At the DFT (PBEsol) level, W₄FeNiB₄ (No. 12) (+1.5% equibiaxial strain in (100)) shows a longest center-to-vertex distance in the Ni coordination polyhedron of 2.099 Å and an ε_zz (z normal to the (100) plane) of -1.022 %.
According to revPBE+D3(BJ), In₂PAs (No. 115) (under uniaxial strain of +2.25% in the [001] direction) (remark: without LO-TO splitting) has a highest phonon wavenumber at q = 0 (without LO–TO splitting) of 303 cm^-1.
According to HSE06@PBE, HfSiC₂ (No. 160) (at 9 GPa) has a calculated minimum direct band gap of 2.079 eV.
At the MS2 level, Ca2TiNbO6 (P4/mmm) shows an average DOS within approximately ±0.2 eV of the Fermi level of 0.198 states/eV per atom.
At the HSE06@PBE level, CsRbTl₂Cl₆ (No. 216) shows a calculated minimum direct band gap of 2.237 eV.
According to DFT-LDA, GeSiO4 (P21) (at 2 GPa) (remark: doubtful) has an orientationally averaged effective hole mass (harmonic average) of 3.290 m₀.
According to DFT (PBE), CuFeSe₂ (copper iron selenide) (No. 156) (-0.75% equibiaxial strain in (0001)) has an ε_zz (z normal to the (0001) plane) of 0.580 %.
According to DFT (PBE), TiNb3Ru4 (Cmmm) (-1% uniaxial strain along [100]) has a longest center-to-vertex distance in the Nb coordination polyhedron of 3.322 Å and a strain averaged over the two transverse directions of 0.389 %.
According to DFT-LDA, BaAl₂ZrO₆ (No. 123) (remark: doubtful: it includes the strain energy of another functional's geometry) has a formation energy of -3.3 eV/atom.
According to DFT (PBEsol), GeSiC2 (P63mc) has a cell volume per atom of 11 Å³/atom.
At the DFT (PBE) level, RuAs4 (P21/c) (+2% biaxial strain in the (100) plane, other dimensions held) shows an energy difference ΔE with respect to the unstrained lattice of 11.28 meV/atom and an avg. in-plane stress (+ = tension) of 4.543 GPa.
According to rev-vdW-DF2, WMo₃Se₈ (No. 187) (+1% equibiaxial strain in (0001)) has a calculated energy gap of 0.8 eV.
Experimentally, Cu (Fm-3m) has a = 3.62 Å (fcc) and a density of 8.92 g/cm³ (annealed). According to DFT (PBEsol), fcc copper has an a of 3.555 Å, a density of 9.392 g/cm^3 and a ⟨d_NN⟩ of 2.514 Å.
At the rSCAN level, SrFe₂P₄O₁₄ (No. 2) (remark: not the ground state; doubtful) shows an orientationally averaged effective hole mass (harmonic average) of 1.660 m₀.
At the PET-OMat-S (machine-learned potential) level, Ba3Au2 (R-3) (at 3 GPa) shows a cell volume per atom of 35 Å³/atom.
At the DFT (PBEsol) level, Ca₃WO₆ (tricalcium tungstate) (No. 148) (at 16 GPa) shows an a of 9.051 Å, a unit cell dimension c of 10.46 Å, a density of 5.372 g/cm^3, a ⟨d_NN⟩ of 1.989 Å, a shortest bond length from O to its first coordination sphere of 1.903 Å and a longest center-to-vertex distance in the O coordination polyhedron of 1.911 Å.
When NbC (Fm-3m) is measured, the volume is 11.16 Å³/atom (diffraction). At the DFT (PBE) level, NbC (niobium carbide) (No. 156) shows a cell volume per atom of 14 Å³/atom.
At the DFT (PBEsol) level, CSi₃ (No. 5) shows an average DOS within approximately ±0.2 eV of the Fermi level of 0.255 states/eV per atom.
According to PBE+U, LiMn3Co4O12 (Im-3) has a total magnetic moment per atom of 0.9 Bohr magnetons per atom.
At the DFT (r2SCAN) level, HfSnGe₂O₈ (No. 8) (cell parameters taken from HfTiGe₂O₈) shows an electron band mass of 0.37 m₀.
At the DFT (PBEsol) level, Li₂PdSe₂ (No. 71) shows a formation energy of -0.8 eV/atom.
According to DFT (PBEsol), L11 NiCu (R-3m) (-1% biaxial strain in the (0001) plane) has an ε_zz (z normal to the (0001) plane) of 0.649 %.
As measured, Al2SiO5 (P-1) has a = 7.126, b = 7.852, c = 5.572 Å (single crystal, single-crystal X-ray diffraction, on the paper's own axes). As measured, unstrained Al2SiO5 (kyanite, P-1) has a density of 3.68 g/cm³ (single crystal). At the DFT (r2SCAN) level, kyanite (Al₂SiO₅) (No. 2) (under uniaxial strain of -3% in the [001] direction) shows an a of 5.613 Å, a unit-cell parameter b of 7.154 Å, a unit cell dimension c of 7.614 Å, a density of 3.727 g/cm^3, a ⟨d_NN⟩ of 1.704 Å and a shortest bond length from Si to its first coordination sphere of 1.620 Å.
According to SCAN, a 2D sheet of BiSbSeTe₂ (in-plane strain: +2%, biaxial) has an ionization potential (IP) of 5.5 eV.